DFT results

As measured, BeO (P63mc) has a volume of 6.90 Å³/atom (diffraction). We ran HSE06 hybrid DFT on wurtzite BeO (P63mc) and found that its cell volume per atom is 6.8 Å³ per atom. Measurements on C17H22B10 (P-1) at ambient pressure find a volume of 9.63 Å³/atom (293 K, diffraction). We ran r²SCAN+D3(BJ) on triclinic C17H22B10 (P-1) (at 2 GPa) and found that its cell volume per atom is 8.1 Å³ per atom. When rhombohedral AlGa4NAs4 (R3m) is calculated with HSE06 hybrid DFT, the cell volume per atom is 20.3 Å³ per atom. When trigonal PbHgSSe (P3m1) is calculated with DFT-LDA, the cell volume per atom is 29.9 Å³ per atom. We ran DFT (PBEsol) on cubic Ba2SnTiO6 (Fm-3m) and found that its cell volume per atom is 13.3 Å³ per atom. When trigonal RbLiGeF6 (P312) (+2% biaxial strain in the (11-20) plane) is calculated with DFT (PBEsol), the cell volume per atom is 15.8 Å³ per atom. We ran r2SCAN meta-GGA on tetragonal Ca2MgHgP4 (I-4m2) and found that its cell volume per atom is 20.8 Å³ per atom. Experimentally, unstrained MgCu2SiS4 (Pmn21) has a volume of 18.83 Å³/atom (293 K, diffraction). When MgCu2SiS4 (Pmn21) (+1.5% biaxial strain in the (100) plane) is calculated with DFT (PBEsol), the cell volume per atom is 18.6 Å³ per atom. We ran DFT (PBEsol) on rhombohedral LuAlH6 (R-3m) (at 4 GPa) and found that its cell volume per atom is 7.4 Å³ per atom. Measurements on C10H16N4O4 (P21/c) find a volume of 9.47 Å³/atom (100 K, diffraction). We ran rVV10 on monoclinic C10H16N4O4 (P21/c) and found that its cell volume per atom is 9.2 Å³ per atom. When orthorhombic Al2NbVO8 (Pmma) (+2.4% biaxial strain in the (001) plane) is calculated with r2SCAN meta-GGA, the cell volume per atom is 11.6 Å³ per atom. We ran WC on tetragonal BaInAlO4 (I4mm) and found that its cell volume per atom is 13.0 Å³ per atom. We ran r²SCAN+D3(BJ) on monoclinic SbSe2 (C2/m) (-1% biaxial strain in the (001) plane) and found that its cell volume per atom is 27.2 Å³ per atom. We ran PET-OMat-S (machine-learned potential) on tetragonal barium tungstate (-0.75% biaxial strain in the (001) plane) and found that its cell volume per atom is 17.5 Å³ per atom. When tetragonal Ir12Co2Ni (I4/m) is calculated with r2SCAN meta-GGA, the cell volume per atom is 13.7 Å³ per atom. We ran r²SCAN+D3(BJ) on monoclinic ZrPtSe3Te (Cm) (at 0.5 GPa) and found that its cell volume per atom is 24.9 Å³ per atom.